DFT results

DFT (LDA) run on PbSnNF in Amm2 finished: m_e* = 0.21 m0
DFT-r2SCAN run on CuNaH₂O₂ in C2, #5 finished: m_e* = 1.05 m0
DFT (LDA) run on CrCl₃, nanosheet finished: m_e* = 2.83 m0
GFN1-xTB (tight binding) run on gamma-CuBr in F-43m, #216, ε_biax = -1% in the (111) plane finished: m_e* = 0.32 m0 [experimental value: unstrained CuBr (F-43m): electron mass 0.21 m_e (quoted handbook value)]
DFT-r2SCAN run on ordered RbCl₀.₈I₀.₂ in P4/mmm, #123 finished: m_e* = 0.44 m0
revPBE run on CaAg₂O₂ in C2/c, #15 finished: m_e* = 0.83 m0
vdW-DF-cx run on B-Ta2O5 in C2/c, at 4 GPa finished: m_e* = 1.40 m0
DFT-PBE run on HfKCsF₆ in P3m1, #156 finished: m_e* = 0.55 m0
AM05 run on ordered In₀.₆Ga₀.₂Al₀.₂P in Imm2, #44, +5.4% [100]/[010] shear strain finished: m_e* = 0.11 m0
DFT-PBE run on NaMgGaO3 in C2/c finished: m_e* = 0.31 m0
r2SCAN+D3(BJ) run on MoSnS₄ in P-6m2, #187 (remark: doubtful: the gap is so narrow that the bands may be inverted) finished: m_e* = 0.56 m0
DFT-PBE run on B3Ta3N8 in Pm finished: m_e* = 1.18 m0
r2SCAN+rVV10 run on GaAl₂BAs₄ in P-42m, #111, ε_biax = -1.2% in the (001) plane finished: m_e* = 0.22 m0
PBEsol+D3 run on LiAsI₄ in C2/m, #12 finished: m_e* = 0.36 m0
DFT-PBE run on HfZr2TiO8 in Pm, +3.6% uniaxial strain along [100] finished: m_e* = 1.21 m0
DFT-PBEsol run on Ta₂MgO₆ in P4₂/mnm, #136, pressure: 4 GPa finished: m_e* = 1.23 m0
DFT-PBEsol run on ordered In₀.₂₅Al₀.₇₅P₀.₅As₀.₅ in R3m, #160, ε_biax = -2.25% in the (0001) plane finished: m_e* = 0.32 m0
DFT (LDA) run on ordered Ba₀.₅Ca₀.₅ZrO₃ in Fm-3m, #225 finished: m_e* = 0.48 m0
PW91 run on CdI₂, nanosheet finished: m_e* = 0.50 m0
r2SCAN+rVV10 run on MoSSe in P-6m2, #187, -1.5% uniaxial strain parallel to [11-20] (remark: doubtful) finished: m_e* = 0.53 m0
PBE+D3(BJ) run on AlB3N3As in Pmm2 finished: m_e* = 0.55 m0
r2SCAN+rVV10 run on ordered W₀.₂₅Mo₀.₇₅S₂ in Imm2, #44 (remark: doubtful) finished: m_e* = 0.56 m0
DFT-PBE run on Al₂Zn₂O₅ in P6₃/mmc, #194 finished: m_e* = 0.29 m0
PBE+D3 run on orthorhombic SrSnO3 in Pnma finished: m_e* = 0.43 m0